Computed values

With r2SCAN, we obtain for the Pr-Os compound PrOs [No. 62] a volume of 25.9 Å³ per atom.

Calculations on the (110) face of Cd2 P1 Pb2 Sb3 [No. 5] with r²SCAN+rVV10 yield a surface energy of 0.45 J/m².

Calculations on the (151) face of Pr-Sn compound PrSn2 [No. 65] with r²SCAN+rVV10 yield a surface energy of 0.87 J/m².

With HSEsol, we obtain for Cd1 Mg2 Se2 Te1 [No. 36] a volume of 28.6 Å³ per atom.

With r²SCAN+rVV10, we obtain for the platinum lead tin selenide Pt3PbSnSe2 [No. 166] (spin polarization neglected) a bulk modulus of 79 GPa.

With r2SCAN, we obtain for the scandium titanium nitride ScTi2N3 [No. 164] a bulk modulus of 267 GPa.

With r2SCAN, we obtain for the titanium gallium nitride Ti6Ga2N [No. 123] a shear modulus of 52 GPa and a Young's modulus of 140 GPa.

With r²SCAN+U, we obtain for Ba1 Fe2 O14 P4 [No. 2] a largest atomic moment of 4.06 μB, a magnetisation of 0.00 T and a lead of parallel spins over the best other order of -12 meV per magnetic atom.

With r2SCAN, we obtain for B1 Si3 V5 [No. 193] a density of 5.43 g/cm³, an energy above competing phases of 1 meV/atom, a cohesive energy of 5.52 eV/atom and a states at Fermi level of 0.56 per eV per atom.

Measurements on Mn3O4 (I41/amd) find a saturation moment per atom of 0.264 μB (body-centred tetragonal). With r²SCAN+U, we obtain for tetragonal spinel manganese(II,III) oxide a magnetic moment of 0.00 μB per atom.

Calculations on the calcium vanadium oxide CaVO2 [No. 141] with r²SCAN+U yield a calculated band gap of 2.55 eV.

With r2SCAN, we obtain for the Sc-Zr-Al compound ScZr9Al2 [No. 123] a volume of 21.8 Å³ per atom.

With r2SCAN, we obtain for Zr6Rh7Al16 [Fm-3m] a density of 6.11 g/cm³, an energy above competing phases of -16 meV/atom, a cohesive energy of 5.37 eV/atom and a states at Fermi level of 0.49 per eV per atom.

Calculations on MgZnTe2 [Pmn21] (light: 450, lifetime: 1, gap: G0W0, bands: semilocal) with AMSET (on r²SCAN's bands) yield a mobility of electrons in the cell of 325.9 cm²/(V s) and a mobility of holes in the cell of 38.4 cm²/(V s).

With PBEsol+DMFT at 600 K with a fixed double counting, paramagnetic, we obtain for the Ti-Ni-Bi compound Ti4NiBi2 [No. 140] a paramagnet's gap by DMFT of 0.0 eV, a mass enhancement by DMFT of 1.36, an electronic heat capacity coefficient γ by DMFT, per formula unit of 30.7 mJ/(mol K²), a largest instantaneous local moment along one axis by DMFT of 1.69 μB and a paramagnet's largest lasting local moment along one axis by DMFT of 0.32 μB.

Calculations on Bi2 O6 S1 [No. 15] with r2SCAN yield a density of 7.68 g/cm³, an energy above competing phases of -44 meV/atom and a cohesive energy of 4.21 eV/atom.

With r2SCAN, we obtain for the zirconium nickel antimonide Zr3Ni3Sb4 [No. 220] (spin polarization neglected) a formation energy of -0.72 eV per atom.

With r2SCAN, we obtain for rutile-type chromium dioxide a shear modulus of 125 GPa and a Young's modulus of 321 GPa.

When MgF2 (P42/mnm) is measured, the formation enthalpy is -1123.4 kJ/mol (298 K). Calculations on MgF2 [Pa-3] with r2SCAN yield a formation energy of -3.78 eV per atom.

In experiments on CaV2O6 (C2/m), the bulk modulus is 49.1 GPa (powder, high-pressure synchrotron X-ray diffraction). Calculations on calcium metavanadate (CaV2O6) [No. 60] with HSE06 yield a Young's modulus in HSE06 of 130 GPa, a shear modulus of 50.4 GPa and a bulk modulus in HSE06 of 102 GPa.

When Al4SiC4 (P63mc) is measured, the volume is 11.20 Å³/atom (298 K, diffraction). With r2SCAN, we obtain for Al4SiC4 [Pnma] a volume of 11.2 Å³ per atom.

Calculations on the zirconium tantalum silicide Zr3TaSi2 [No. 42] with r2SCAN yield a bulk modulus of 152 GPa.

With HSE06 with spin-orbit coupling, we obtain for Ag2 Cu1 S4 Sb1 [No. 121] an excess of the least direct gap over the band gap by HSE06 with spin-orbit coupling of 0.00 eV and a narrowing of HSE06's band gap by spin-orbit coupling of 0.01 eV.

With r2SCAN, we obtain for Sc2 Se2 Te1 [No. 12] a formation energy of -1.78 eV per atom.